DFT results

hexagonal Sr2PtAl2Ga (P-6m2) by HSE => N(E) within ~0.2 eV of EF 0.637 states/eV per atom
tetragonal Ta3In (P4/mmm) by PET-OMat-S (machine-learned potential) => bulk modulus 150 GPa
CdGdNiGe2 (F222) by r²SCAN => magnetic moment 1.41 μ_B/atom
monoclinic YInCu2O4 (P2/m) by HSE => calculated VBM–CBM gap 2.61 eV
BaGeAs (P-6m2) by MS2 (remark: doubtful) => N(E) within ~0.2 eV of EF 0.435 states/eV per atom, average vF 6.482 10⁵ m/s
RbIn4I5 (I4/m) by GGA-PBEsol => bulk modulus 16 GPa
Cs2SiH6 (Fm-3m) by PET-OMAD-S (machine-learned potential) => GH 8.03 GPa, E_Hill 20.71 GPa, C11 26.39 GPa, C12 11.35 GPa, C44 8.39 GPa, νH 0.289
rhombohedral Mo2Cr3Fe (R-3m), +1.5% uniaxial strain along [11-20] by GGA-PBEsol => atomic volume 12.5 Å³/atom
SnPtS2Se2 (P-3m1), +2% biaxial strain in the (0001) plane, other dimensions held by r2SCAN+D3(BJ) (remark: without LO-TO splitting) => highest Γ-point phonon frequency 330 1/cm
tetragonal BaAlAu2Zn (I-4m2) by GGA-PBEsol => resistivity–mean free path product in the basal plane 10.87 10⁻¹⁶ Ω m², c-axis resistivity scaling figure of merit (ρ0λ) 26.54 10⁻¹⁶ Ω m², νH 0.390, speed of sound (longitudinal, polycrystalline) 3.118 km s⁻¹, transverse wave speed cT in a polycrystalline solid 1.327 km s⁻¹, ΘD (elastic) 158.7 K
MgLaPt2P2 (P-3m1) by LDA => atomic volume 18.0 Å³/atom
tetragonal LaIr2B2N (I4/mmm) by HSE => N(E) within ~0.2 eV of EF 0.109 states/eV per atom
rhombohedral CaZnAsCl (R-3m) by B3LYP => calculated minimum vertical band gap 2.103 eV
rhombohedral NaMgZnBO3Br2 (R3) by LDA+U => atomic volume 19.7 Å³/atom
Nb3W5 (C2) by SevenNet-l3i5 (machine-learned potential) (remark: without LO-TO splitting) => highest Γ-point phonon frequency 211 1/cm
orthorhombic Zn2Cd3SSe4 (Imm2), +1.5% biaxial strain in the (001) plane by Stillinger-Weber (force field) => strain energy per atom 3.470 meV atom⁻¹, average in-plane stress (tensile positive) 1.460 GPa
NbW3 (Immm) by HISS => calculated VBM–CBM gap 0.00 eV
rhombohedral CdZn4Se2Te3 (R3m), -1% uniaxial strain along [1-100] by GGA-PBEsol (remark: without LO-TO splitting) => highest Γ-point phonon frequency 224 1/cm
monoclinic Ba2N2Cl (C2/c) by r2SCAN+D3(BJ)-ATM => N(E) within ~0.4 eV of EF 0.395 states/eV per atom
Cu4SnSiS6 (Cm), -2.4% biaxial strain in the (001) plane by GGA-PBEsol => atomic volume 17.7 Å³/atom
cubic Re3Ga (Fm-3m), on the lattice of Mn3Ga by HSE (remark: without LO-TO splitting) => highest Γ-point phonon frequency 158 1/cm
orthorhombic Y2Ir2In (Immm) by HISS => atomic volume 21.2 Å³/atom
B2AsSb (R3m), +1.6% biaxial strain in the (0001) plane by r²SCAN => strain energy per atom 7.382 meV atom⁻¹, average in-plane stress (tensile positive) 4.536 GPa
Mg4IrCuSn2 (P-6m2) by HSE (remark: doubtful: it includes the strain energy of another functional's geometry) => ΔEf -0.31 eV atom⁻¹
CsGaSbH (P3m1) by r²SCAN (remark: doubtful) => harmonic mean of the directional hole effective masses 0.127 m_e
monoclinic ordered Ba0.5Ca0.5N2 (C2) by LDA => N(E) within ~0.4 eV of EF 0.476 states/eV per atom
anticotunnite lithium sulfide, -1.5% biaxial strain in the (100) plane by r²SCAN (remark: without LO-TO splitting) => highest Γ-point phonon frequency 489 1/cm [expt.: unstrained Li2S (Fm-3m): highest zone-centre phonon 373 cm⁻¹ (powder, Raman spectroscopy)]
MgZn2S3 (Cmc21) by r²SCAN (remark: without LO-TO splitting) => highest Γ-point phonon frequency 384 1/cm
orthorhombic ZrTiNb2N4 (Pmmm) by AM05 => calculated VBM–CBM gap 0.00 eV
monoclinic Ti4Rh3Au5 (C2/m) by PET-OMat-S (machine-learned potential) => transverse wave speed cT in a polycrystalline solid 2.027 km s⁻¹, ΘD (elastic) 268.6 K
cubic TiRuFeGe (F-43m), +3% uniaxial strain along [001] by GGA-PBEsol => lowest Γ-point phonon frequency excluding acoustic modes (imaginary reported as negative) 210.3 1/cm
cubic HfAuAl (F-43m) by PET-MAD-S 1.6 (machine-learned potential) => atomic volume 20.3 Å³/atom